AgFe2IO6 (#146); SevenNet-0 (machine-learned potential); lowest optical phonon at the zone centre (negative if imaginary) 73.71 cm⁻¹
VWO2 (#166); DFT (PBEsol); formation energy -1.55 eV/atom
TaNbW2Mo8 (#2); r²SCAN+SOC; volume 16.0 Å³/atom
Cs4BiAsSb4 (#42), at the lattice parameters of Fr4BiAsSb4; PET-MAD-S 1.6 (machine-learned potential); lowest optical phonon at the zone centre (negative if imaginary) 20.30 cm⁻¹
PdNi (#221); DFT (LDA); net magnetic moment 0.00 μB/atom
Pb3SeO4I2 (#38); hybrid DFT (HSE06); formation energy -0.89 eV/atom
RbTlCuAuI4 (#5), ε_[100] = +0.5%, uniaxial; WC; computed band gap 2.49 eV
GdGaO3 (#161); DFT (PBEsol); bulk modulus 145 GPa
Zr2PtIrSi2 (Pmn21); DFT (LDA); density of states within about 0.4 eV of the Fermi level 0.482 states/eV per atom
CsAg2Cl2I (#11); DFT (PBEsol); bulk modulus 11 GPa
Ni5Au (#123); PET-OMat-S (machine-learned potential); shear modulus (Hill average) 63.05 GPa; Young's modulus (Hill average) 170.0 GPa; elastic constant C11 279.5 GPa; elastic constant C12 131.8 GPa; elastic constant C13 167.1 GPa; elastic constant C33 201.4 GPa
CrCu5 (P4/mmm), on the lattice of CrNi5; MACE-MPA-0 (machine-learned potential) (remark: without LO-TO splitting); highest zone-center phonon frequency 284 cm-1
Hf2MoRu (#123); SevenNet-l3i5 (machine-learned potential); elastic constant C44 20.00 GPa; Poisson's ratio (Hill average) 0.418; longitudinal speed of sound in a polycrystal 4.025 km/s; transverse speed of sound in a polycrystal 1.512 km/s; elastic Debye temperature 195.9 K
Cu4Al3GaGe4 (#107); DFT (r2SCAN); volume 15.6 Å³/atom
CaAu4Sb2 (#166); hybrid DFT (HSE06); computed band gap 0.00 eV
NbRuRhPt (Pmmm); DFT (PBEsol); formation energy -0.53 eV/atom
Hg2AsI2 (#2); HSE06+D3(BJ); bulk modulus 19 GPa
RbKNa4H6 (#12); DFT (PBEsol); volume 17.5 Å³/atom
Sc3FeRh2 (#123); PBEsol+SOC; net magnetic moment 0.03 μB/atom
YAl2Si2 (#12); HSE03; density of states within about 0.2 eV of the Fermi level 0.516 states/eV per atom
Ga2Al (P4/mmm); hybrid DFT (HSE06) (remark: doubtful); density of states within about 0.2 eV of the Fermi level 0.362 states/eV per atom
Ta3W2Rh (#123); r²SCAN+D3(BJ)-ATM; volume 16.4 Å³/atom
Ba2CoSi (#160); hybrid DFT (HSE06); volume 33.8 Å³/atom
CdGa2O4 (P-42m); DFT (LDA); formation energy -1.74 eV/atom; vs expt.: CdGa2O4 (Fd-3m): formation enthalpy = -1356 kJ/mol (298 K, Kubaschewski's thermochemical tables)